Calculated properties

Formula, Symmetry, Case, Theory, Result, experiment
O6Pb2RuTa, #123, -, r2SCAN+SOC, "density of states within about 0.2 eV of the Fermi level 0.213 states/eV per atom; largest spin moment on one atom 0.767 μB; largest orbital moment on one atom, in size 0.034 μB", -
C4H8N10O8, #2, -1.5% equibiaxial strain in (001), PET-OMAD-S+D3(BJ) (machine-learned potential), volume 9.7 Å³/atom, "unstrained C4H8N10O8 (P-1): volume 9.79 Å³/atom (296 K, diffraction)"